First-principles data

Cd2HgSe2Te (Cm); vdW-DF-C09; ΔE_f -0.31 eV per atom
InTaO4 (C2/m); DFT-HSE06; cell volume per atom 14.2 Å^3/atom; vs measured: InTaO4 (P2/c): volume = 11.98 Å³/atom (diffraction)
RbC2N2Br (C2/m), (001) in-plane biaxial strain of -1.5%; DFT-PBEsol; lowest optical-branch frequency at the BZ center (negative for an imaginary mode) -93.97 1/cm; ⟨ε_∞⟩ 2.296; isotropically averaged refractive index n(λ → ∞) 1.515
Nb2PtAl3 (Cmmm); BEEF-vdW; cell volume per atom 16.2 Å^3/atom
In4GaAsSb4 (R3m); DFT-r2SCAN; average DOS within approximately ±0.2 eV of the Fermi level 0.030 states/eV per atom
WMoRu5Cu (Amm2); DFT-r2SCAN; density 12.78 g/cm³; mean NN distance 2.654 Å; cell parameter a 4.317 Å; cell length b 5.460 Å; unit-cell edge length c 9.355 Å; average distance from the Cu site to its 12 nearest neighbors 2.683 Å
Cd3ZnSe3Te (Cm), -0.75% uniaxial strain along [100]; Stillinger-Weber (force field); energy difference ΔE with respect to the unstrained lattice 0.355 meV/atom; longitudinal stress in uniaxial tension (+) or compression (−) -0.560 GPa
Nb3SeTe8 (C2/m); rVV10; lowest optical-branch frequency at the BZ center (negative for an imaginary mode) -31.29 1/cm